DFT results

W2Mo2Si7Ge (I4mm, #107) by HSEsol → calculated band gap 0.00 eV
InGaAlN3 (P3m1, #156), +1% [0001] uniaxial strain by hybrid DFT (HSE06) → calculated band gap 1.86 eV
SrTiSi2O7 (Cmcm, #63), +0.75% [001] uniaxial strain by HISS → calculated band gap 6.86 eV
HfSn2S6 (P-31m, #162) by HSE03+SOC → calculated band gap 1.33 eV
HfZrTi2Ta4Ge4 (Amm2), at 4 GPa by rev-vdW-DF2 → calculated band gap 0.00 eV
KNaMg2P2 (P4mm, #99) by LDA+SOC → calculated band gap 1.48 eV
ordered Ga0.2In0.8N (Imm2, #44) by hybrid DFT (HSE06) → calculated band gap 0.79 eV [measured: Ga0.2In0.8N (alloy, P63mc): band gap 0.98 eV (film, 10 K, photoluminescence)]
NiV (Pm-3m, #221), in the MoV lattice by DFT (LDA) → calculated band gap 0.00 eV